DFT results

Measurements on CrBr3 (R-3) find a highest zone-centre phonon of 278 cm⁻¹ (rhombohedral BiI3 type, single crystal, Raman spectroscopy). revPBE gives CrBr₃ (chromium tribromide) (R3̄, rhombohedral) (remark: it relaxed far from the starting structure; without LO-TO splitting) a top zone-centre optical mode of 283 cm-1.

Experiment gives CuBr (F-43m) a highest zone-centre phonon of 138 cm⁻¹ (single crystal, 80 K, Raman). r2SCAN0 predicts that gamma-CuBr (F-43m) (remark: without LO-TO splitting) has a top zone-centre optical mode of 133 cm-1.